Computed values

DFT (PBE) predicts that LaVO3 (Pm-3m) (at 2 GPa) has a density of states within about 0.2 eV of the Fermi energy of 0.634 states/eV per atom and a largest local spin magnetic moment μ_spin of 1.326 μB. Experimentally, LaVO3 (phase not stated) at ambient pressure has an ordered moment of 1.3 μB (for V, C-type antiferromagnetic phase, approximate).
DFT (r2SCAN) predicts that BaCaTi2O6 (No. 160) (remark: without LO-TO splitting) has a top zone-centre optical mode of 822 cm-1.
DFT (PBE) gives TaSbI (P-6m2) a density of states within about 0.4 eV of the Fermi energy of 0.747 states/eV per atom.
PET-MAD-S 1.6 (machine-learned potential) predicts that Cs2SnGeCl6 (No. 123) has a Hill shear modulus of 12.71 GPa, an aggregate Young's modulus Y (VRH) of 32.84 GPa, a c11 of 54.14 GPa, a c12 of 12.16 GPa, a c13 of 11.65 GPa and a c33 of 57.76 GPa.
CHGNet 0.3.0+D3(BJ) (machine-learned potential) predicts that ordered InSe0.5S0.5 (No. 6) (+1.2% isotropic strain within the (001) plane) has a mean atomic volume of 27.0 Å³ per atom.
DFT (PBEsol) gives CaAl2 (No. 139) a density of states within about 0.2 eV of the Fermi energy of 0.462 states/eV per atom.
DFT (PBEsol) predicts that ThNi2 (No. 227) has a mean atomic volume of 15.6 Å³ per atom. Experiment gives ThNi2 (P6/mmm) a volume of 17.47 Å³/atom (diffraction).
PW91 gives ordered Zr0.125Ti0.875N (No. 12) a density of states within about 0.4 eV of the Fermi energy of 0.405 states/eV per atom.
DFT (PBEsol) predicts that ScGe2NbO8 (No. 82) (remark: doubtful) has a reciprocal of the direction-averaged inverse hole effective mass of 2.577 m₀.
PET-OMat-S (machine-learned potential) predicts that ordered Ga0.5Al0.5N (No. 156) (+1.5% isotropic strain within the (0001) plane) has a mean atomic volume of 11.4 Å³ per atom.
DFT (r2SCAN) predicts that K3ClI2 (No. 164) (-1.2% isotropic strain within the (11-20) plane) (remark: without LO-TO splitting) has a top zone-centre optical mode of 156 cm-1.
PET-OMat-S (machine-learned potential) predicts that Zr2TiN3 (No. 10) has a mean atomic volume of 11.4 Å³ per atom.
DFT-LDA predicts that Li2MgNb2O7 (No. 139) has a calculated band gap of 1.38 eV.
DFT (r2SCAN) gives V3Mn9O16 (No. 5) a largest local spin magnetic moment μ_spin of 4.430 μB.
DFT (PBEsol) gives NiPd3 (Pm-3m) a c11 of 278.8 GPa, a c12 of 188.3 GPa, a c44 of 108.8 GPa, an isotropic Poisson ratio (VRH) of 0.343, a longitudinal sound speed in the polycrystalline material of 5.274 km s⁻¹ and a transverse elastic wave velocity in the polycrystal of 2.578 km s⁻¹.
DFT (r2SCAN) predicts that SrCuSb (P63/mmc) (+2% uniaxial strain along [0001]) has a strain energy of 2.034 meV/atom and a σ_uniaxial (tensile > 0) of 1.242 GPa.